DFT results

1. BaSr$_{2}$Mg (#225): LDA+SOC formation energy 0.02 eV per atom
2. cubic AuCaBi: HSE06 hybrid DFT formation energy -0.77 eV per atom
3. SrFeOsO$_{6}$ (#149): DFT (PBEsol) (remark: doubtful) formation energy -1.67 eV per atom
4. BaZn (Cmcm): BEEF-vdW formation energy -0.22 eV per atom
5. TlLaF$_{4}$ (#123): TM formation energy -3.41 eV per atom
6. In$_{5}$P$_{2}$Sb$_{3}$ (#160): PET-MAD-S 1.6 (machine-learned potential) formation energy -0.24 eV per atom
7. LaTi$_{2}$InC (#123): PET-OMat-S (machine-learned potential) formation energy -0.21 eV per atom
8. ZrCdGa$_{2}$ (#123): MS2 (remark: doubtful: it includes the strain energy of another functional's geometry) formation energy -0.48 eV per atom
9. Cd$_{3}$SeC$_{3}$ (#187): r2SCAN meta-GGA formation energy 0.67 eV per atom
10. TaMo$_{3}$ (#10): HSE06 hybrid DFT (remark: doubtful: it includes the strain energy of another functional's geometry) formation energy -0.10 eV per atom
11. K4Au4SeS3 (Pm): WC (remark: doubtful: it includes the strain energy of another functional's geometry) formation energy -0.71 eV per atom
12. V$_{3}$PdCu (#107): r2SCAN meta-GGA formation energy -0.12 eV per atom
13. BaIrNiAu (#160): MACE-MPA-0 (machine-learned potential) formation energy -0.12 eV per atom
14. Ti4InAl (P-6m2): MACE-MPA-0 (machine-learned potential) formation energy -0.21 eV per atom
15. Mn$_{2}$OsSi (#47): PET-OMat-S (machine-learned potential) formation energy -0.25 eV per atom
16. Hg$_{5}$S$_{2}$Se$_{2}$Te (#44): AM05 (remark: doubtful: it includes the strain energy of another functional's geometry) formation energy -0.17 eV per atom
17. Ba$_{3}$GeSn$_{2}$O$_{9}$ (#164): DFT (PBEsol) formation energy -2.28 eV per atom
18. TiVB$_{4}$ (#191): r2SCAN meta-GGA formation energy -0.94 eV per atom
19. MgGa2 (R-3m): r2SCAN meta-GGA formation energy 0.01 eV per atom [experiment: MgGa2 (phase not stated): formation enthalpy -27.72 kJ/mol (derived from measured fusion and liquid mixing enthalpies, fusion and mixing calorimetry)]
20. Cd$_{3}$Mg$_{5}$S$_{6}$Se$_{2}$ (#156): DFT (PBEsol) formation energy -1.09 eV per atom
21. LaCuGe$_{2}$ (#166): HSE06 hybrid DFT formation energy -0.53 eV per atom
22. Hf$_{2}$RhCu$_{3}$ (#99): MACE-MPA-0 (machine-learned potential) formation energy -0.37 eV per atom
23. Al5P4Sb (I-4): PET-MAD-S 1.6 (machine-learned potential) formation energy -0.60 eV per atom
24. boron monoselenide (#42): HSE06 hybrid DFT (remark: doubtful: it includes the strain energy of another functional's geometry) formation energy -0.21 eV per atom
25. PtZn$_{2}$Ga (#194): PET-OMat-S (machine-learned potential) formation energy -0.42 eV per atom
26. RuAgCu$_{2}$ (#25): r2SCAN meta-GGA formation energy 0.37 eV per atom
27. Pt$_{8}$AgAu (#10): optB88-vdW (remark: doubtful: it includes the strain energy of another functional's geometry) formation energy 0.03 eV per atom
28. ZrCu$_{5}$ (#191): r2SCAN meta-GGA formation energy -0.06 eV per atom
29. Zr3Ir6Fe2Co (C2/m): vdW-DF-cx (remark: doubtful: it includes the strain energy of another functional's geometry) formation energy -0.54 eV per atom
30. Ag2CdZrTe4 (I-42m): TM formation energy -0.23 eV per atom
31. AlB2-type manganese diboride (#191): PET-OMat-S (machine-learned potential) formation energy -0.28 eV per atom [experiment: formation enthalpy -63.4 kJ/mol (at 298 K, by high-temperature solution calorimetry)]
32. PtS$_{2}$Cl$_{2}$ (#12): rVV10 formation energy -0.54 eV per atom